Simulation summary

| Crystal | Space group | Case | Theory | Result | experimental value |
|---|---|---|---|---|---|
| ordered AlP0.5As0.5 | P3m1 | +2.4% (0001) biaxial strain | DFT (PBE) | out-of-plane strain normal to (0001) -1.051 % | - |
| Ba2ZrSnO6 | P4/mmm | - | DFT (PBEsol) | calculated bandgap energy 2.25 eV | BaZr0.5Sn0.5O3 (alloy, Pm-3m): band gap = 4.2 eV (UV-vis diffuse reflectance at room temperature) |